Calculated properties

Calculations on B1 I3 in P6_3/m (at 8 gigapascals) with HSE06+D3 yield a calculated E_g^dir of 2.594 eV and an orientationally averaged effective hole mass (harmonic average) of 0.507 m₀.
Calculations on Hg2 Mg1 S5 Zn2 in C222_1 with GGA-PBEsol yield a calculated E_g^dir of 0.750 eV.
With revM11, we obtain for SrAl2O4 in P21 (-0.5% biaxial strain in the (010) plane) a calculated E_g^dir of 11.56 eV and a median of the optical transition energies of 19.29 eV. When unstrained SrAl2O4 (P21) is measured, the band gap is 6.5 eV.
Calculations on LiNbO3-type MgTiO3 in R3c (+2% equibiaxial strain in (0001)) with DD-RSH-CAM yield a calculated E_g^dir of 6.765 eV. In experiments on unstrained MgTiO3 (R-3), the band gap is 3.7 eV (298 K).
With HSE06, we obtain for Pb2 S1 Se2 Sn1 in Imm2 a calculated E_g^dir of 0.337 eV.
Calculations on H6 Ni1 Pb1 in R-3m (-2.4% equibiaxial strain in (10-10)) with GGA-PBEsol yield a calculated E_g^dir of 2.079 eV.
With HSE06+D3(BJ), we obtain for Mo1 Se7 Te1 W3 in P3m1 a calculated E_g^dir of 1.759 eV.
With HSE06, we obtain for ordered Hf0.5Ti0.5O2 in P-42_1m (+1.6% equibiaxial strain in (001)) a calculated E_g^dir of 4.076 eV.
Calculations on La1 Lu2 O7 Ta1 in Cmcm (+0.75% equibiaxial strain in (001)) with GGA-PBEsol yield a calculated E_g^dir of 3.561 eV.
With WC, we obtain for CaLiSeF in P4/nmm (on the lattice of SrLiSeF) a calculated E_g^dir of 2.838 eV.
Calculations on Mo1 O6 Sr3 in C2/m (uniaxially strained by -1.5% along [010]) with GGA-PBEsol yield a calculated E_g^dir of 2.447 eV.
With DD-RSH-CAM, we obtain for O5 P1 V1 in P4/nmm a calculated E_g^dir of 5.098 eV and a median of the optical transition energies of 10.09 eV.
With HSE06+D3(BJ), we obtain for VNbO5 in P4/nmm (-0.75% uniaxial strain along [100]) a calculated E_g^dir of 2.814 eV.
With TASK, we obtain for Bi4 Ge1 Se7 in P-3m1 a calculated E_g^dir of 1.164 eV.
With B1WC, we obtain for Zn2Cd2SSe2Te in Amm2 a calculated E_g^dir of 1.267 eV.
Calculations on Se1 Te2 in R3m (at 0.5 gigapascals) with HSE06+D3 yield a calculated E_g^dir of 1.031 eV.
Calculations on LaLuAl2O6 in P-3m1 (at 5 GPa) with HSE06 yield a calculated E_g^dir of 5.570 eV.
With TPSS, we obtain for Sn2GeS6 in P-3m1 a calculated E_g^dir of 1.148 eV.
Calculations on As2 Ga5 N3 in C2 with HSE06 yield a calculated E_g^dir of 1.493 eV.
With HSEsol+SOC, we obtain for Cu5 O4 P1 Te1 in P4/nmm a calculated E_g^dir of 1.956 eV and an orientationally averaged effective hole mass (harmonic average) of 0.617 m₀.
Calculations on Rb2 Sb2 Si1 in Ibam (+1% equibiaxial strain in (010)) with r2SCAN+D3(BJ)-ATM yield a calculated E_g^dir of 1.018 eV.
Calculations on CGa4Br6O in R3m (at 1 GPa) with HSE06+D3 yield a calculated E_g^dir of 3.240 eV.
Calculations on C20H16Br2 in P-1 (-0.75% biaxial strain in the (001) plane) with r2SCAN+rVV10 yield a calculated E_g^dir of 3.371 eV.
With LDA, we obtain for scheelite-type KTcO4 (-0.8% equibiaxial strain in (001)) a calculated E_g^dir of 3.405 eV.